Simulation summary

- AgCuBi in I4/mmm, #139, ε_[100] = -1.2%, uniaxial: SCAN+rVV10 electronic density of states near the Fermi level (within about 0.2 eV) 0.405 states/eV per atom, strain-induced change in total energy 0.695 meV/atom, tension-positive uniaxial stress -0.917 GPa
- Ba₂CoAuN₂ in Pmmm, #47, at the lattice parameters of Ba₂CoCuN₂: DFT-r2SCAN electronic density of states near the Fermi level (within about 0.4 eV) 0.295 states/eV per atom, maximum site-projected spin moment 1.342 μB
- inverse spinel MgFe₂O₄ in Imma, #74: SevenNet-l3i5 (machine-learned potential) bulk modulus B0 130 GPa; vs experimental value: MgFe2O4 (alloy, Fd-3m): bulk modulus 176.3 GPa (ultrasonics at 300 MPa)
- Ag2Al3 in I4/mmm: DFT-PBEsol electronic density of states near the Fermi level (within about 0.2 eV) 0.242 states/eV per atom
- RuPt₂AgRh₄ in R3̄m, #166: MACE-MPA-0 (machine-learned potential) min. optical phonon freq. at Γ (imag. as negative) -57.90 1/cm
- LuFeSi in P-62m: DFT-r2SCAN (remark: doubtful; without LO-TO splitting) highest phonon wavenumber at q = 0 (without LO–TO splitting) 360 1/cm
- FeSb2O6 in P-31c: MACE-MPA-0 (machine-learned potential) bulk modulus B0 167 GPa
- Lu₄AuCu₂Ga in R3̄m, #166, at the lattice parameters of Sc₄AuCu₂Ga: DFT (LDA) electronic density of states near the Fermi level (within about 0.2 eV) 0.611 states/eV per atom
- Ba₅Hf₄O₁₃ in I4/mmm, #139: DFT-r2SCAN atomic volume 15.1 Å3/atom
- BaAuGa₂ in Cmcm, #63: DFT (LDA) (remark: doubtful: it includes the strain energy of another functional's geometry) heat of formation -0.57 eV/atom
- C₆H₈Al₂O₄ in P1̄, #2, under uniaxial strain of +2% in the [001] direction, other dimensions fixed: B1WC calculated Eg^dir 4.506 eV
- MnBiO₃ in Pm3̄m, #221: DFT-HSE06 electronic density of states near the Fermi level (within about 0.2 eV) 0.106 states/eV per atom, spin polarization around the Fermi energy 64.07 %, maximum site-projected spin moment 3.573 μB; vs experimental value: MnBiO3 (monoclinic perovskite, C2): ordered moment 3.2 μB (for Mn, 20 K, neutron powder diffraction)